formula	space group	system	method	bulk modulus K [GPa]	observed
Ti4CN2	I4/mmm	-	GGA-PBEsol	240	-
tetragonal Cu2CaSi2	I4/mmm	-	PET-OMAD-S (machine-learned potential)	96	bulk modulus 93 GPa
Ag3Rh	Pm-3m	-	PET-OMAD-S (machine-learned potential)	146	-
tetragonal Al3InN2As2	P-4m2	-	GGA-PBEsol	110	-
cubic BiSc	Fm-3m	on the lattice of ScSb	PET-OMAD-S (machine-learned potential)	83	-
PdZnF6	R-3	-	GGA-PBEsol	39	-
B2 PdBe	Pm-3m	-	GGA-PBEsol	192	-
trigonal HgPb2Te3	P-3m1	-	WC	50	-
trigonal TaNbN2	P-3m1	-	MACE-MPA-0 (machine-learned potential)	394	-
VWSi4	Cmmm	-	r²SCAN	210	-
monoclinic Mo2NbW	P2/m	-	r²SCAN	259	-
cubic Ti2WTa	Fm-3m	-	GGA-PBEsol	180	-
cubic Al3Rh	Pm-3m	-	PET-OMat-S (machine-learned potential)	139	-
RbO2	I4/mmm	-	PET-OMAD-S (machine-learned potential)	28	-
tetragonal Al5NbTaTi	P4/mmm	-	PET-OMAD-S (machine-learned potential)	120	-
tetragonal AgNaBr2	P4/mmm	-	GGA-PBEsol	36	-
delafossite InCuO2	R-3m	-	PET-OMAD-S (machine-learned potential)	132	-
rhombohedral TiCaO3	R-3	-	PET-OMAD-S (machine-learned potential)	142	TiCaO3 (perovskite, Pnma): bulk modulus 177 GPa (isotropic aggregate)
monoclinic Al5Ag	P2/m	-	r²SCAN	95	-
tetragonal AlCuRu2	I-4m2	-	SevenNet-l3i5 (machine-learned potential)	207	-
cubic AlCuTi	F-43m	-	DFT-LDA	127	-
trigonal Os2RuTi3	P-3m1	-	GGA-PBEsol	259	-
zinc-blende HgTe	-	-	GGA-PBEsol	42	bulk modulus 42.3 GPa
tetragonal TaTiCN	P4/mmm	-	GGA-PBEsol	321	-